[r²SCAN] BaSr3In4N4 in I4mm: average DOS within approximately ±0.4 eV of the Fermi level = 0.185 states/eV per atom, maximum phonon frequency at Γ (simulation cell) = 602.3 cm-1, energy of mixing ΔE_mix (reference states: SrInN and BaInN, both in space group P4/nmm) = 16.69 meV per atom
[DSH+SOC] Ba2AuO2Cl in R-3m, -1% biaxial strain in the (11-20) plane: theoretical bandgap = 4.93 eV
[DFT-LDA] GaPd in Pm-3m, No. 221: average DOS within approximately ±0.4 eV of the Fermi level = 0.346 states/eV per atom
[MS1] TiScN in P-6m2, No. 187: formation enthalpy = -1.15 eV per atom
[r²SCAN] Sc2InAl2N5 in R-3m, -3.6% biaxial strain in the (0001) plane: lowest optical-branch frequency at the BZ center (negative for an imaginary mode) = 108.6 cm-1, average lattice thermal conductivity at 300 K = 21.61 W m⁻¹ K⁻¹, κL perpendicular to c at 300 K = 26.82 W m⁻¹ K⁻¹, lattice thermal conductivity in the c direction at 300 K = 11.21 W m⁻¹ K⁻¹, orientation-averaged phonon thermal conductivity at 300 K for isotopically pure material = 21.64 W m⁻¹ K⁻¹
[SCAN+rVV10] SnAl2Si3O11 in P1, No. 1: formation enthalpy = -2.86 eV per atom
[r2SCAN+D4] Ga2SiS in I-42d, No. 122, +2% [100] uniaxial strain, lateral dimensions fixed: theoretical bandgap = 1.65 eV
[GGA-PBEsol] HgS in P42/mnm, No. 136: theoretical bandgap = 0.00 eV [observed: HgS (cinnabar (alpha), P3121): band gap 2.1 eV (direct)]
[HSE03] MnP-type NiSi: atomic volume = 11.8 Å³ per atom [observed: volume 12.09 Å³/atom (diffraction)]
[r2SCAN+rVV10] Ga5P2As3 in Cm, No. 8, under 6 GPa pressure: theoretical bandgap = 1.50 eV [observed: GaAs0.6P0.4 (alloy, F-43m) at ambient pressure: band gap 1.91 eV (300 K)]
[r²SCAN] Hf3BN in R3m, No. 160: D_calc = 12.32 g cm⁻³, mean distance to the closest neighbouring atom = 2.288 Å, lattice parameter a = 3.309 Å, c = 23.89 Å, mean distance d_avg of the 6 nearest atoms from the B site = 2.331 Å
[GGA-PBEsol] Y4ScN5 in I4/m, No. 87 (remark: doubtful: two programs disagree under PBEsol): lowest optical-branch frequency at the BZ center (negative for an imaginary mode) = -91.65 cm-1
[GGA-PBEsol] chalcopyrite CuBS2: formation enthalpy = -0.42 eV per atom
[WC] ZnBeGe2As4 in I-4, No. 82, -0.5% axial strain in the [110] direction: atomic volume = 21.0 Å³ per atom
[GGA-PBEsol] W2Al in P-3m1: atomic volume = 15.3 Å³ per atom
[r2SCAN+SOC] SnCuPd2 in P4/mmm, No. 123: average DOS within approximately ±0.2 eV of the Fermi level = 0.382 states/eV per atom, Fermi velocity averaged over the Fermi surface = 7.052 10⁵ m/s
[r²SCAN] Hf2Ti2N3 in Imm2 (remark: doubtful: the average over energy may be far from the value at the Fermi level itself, and can even change the other way): average DOS within approximately ±0.2 eV of the Fermi level = 0.406 states/eV per atom
[HSE] CsKMg2Sb2 in P4mm: theoretical bandgap = 1.63 eV
[N12-SX] GaSc3N4 in Cmmm, No. 65, biaxially strained by -1.5% in the (010) plane: theoretical bandgap = 1.56 eV
[HSE] Mo2WNbSi8 in P4/mmm, No. 123: c33 = 523.3 GPa, c44 = 219.1 GPa, Poisson's ratio νH in the Hill approximation = 0.166, aggregate compressional wave velocity VP = 8.179 km/s, S-wave velocity of the polycrystalline material = 5.175 km/s, Debye temperature (elastic) = 710.7 K
[GGA-PBEsol] K2OsZnC6N6 in Fm-3m: atomic volume = 18.3 Å³ per atom
[r²SCAN] NbW3C2N2 in Pmm2, No. 25: bulk resistivity at room temperature = 30.1 micro-ohm cm
[OFR2] PdK2F3Br in Amm2, No. 38 (remark: doubtful): harmonic mean of the directional hole effective masses = 1.675 m0
[MS1] Nb4C3 in I4/mmm, No. 139: average DOS within approximately ±0.2 eV of the Fermi level = 0.390 states/eV per atom
[r²SCAN] Sn3Mg4GeN8 in P1, No. 1: average high-frequency dielectric constant = 5.281, long-wavelength refractive index n∞ averaged over polarisation directions = 2.298
[HSE] Hf4GaAlN2 in P-6m2: atomic volume = 15.5 Å³ per atom
[r²SCAN] BaAlIn3 in I4mm, on the lattice of BaMgIn3: mean distance to the closest neighbouring atom = 3.052 Å, mean distance d_avg of the 5 nearest atoms from the Al site = 2.894 Å
[GGA-PBEsol] FeIrTiGe in I-4m2, No. 119: formation enthalpy = -0.55 eV per atom
[HSE] MoIr4Al3 in P4/mmm: theoretical bandgap = 0.00 eV
[GGA-PBEsol] NiAs-type TiS: atomic volume = 14.3 Å³ per atom [observed: volume 15.18 Å³/atom (diffraction)]
[PET-OMat-S (machine-learned potential)] LiNbTeO6 in R3: lowest optical-branch frequency at the BZ center (negative for an imaginary mode) = 156.4 cm-1, average lattice thermal conductivity at 300 K = 9.736 W m⁻¹ K⁻¹, κL perpendicular to c at 300 K = 8.810 W m⁻¹ K⁻¹, lattice thermal conductivity in the c direction at 300 K = 11.59 W m⁻¹ K⁻¹, orientation-averaged phonon thermal conductivity at 300 K for isotopically pure material = 9.810 W m⁻¹ K⁻¹
[PET-MAD-S 1.6 (machine-learned potential)] AlMo2 in Fmmm, No. 69 (remark: without LO-TO splitting): highest optical phonon frequency at Γ = 331 cm-1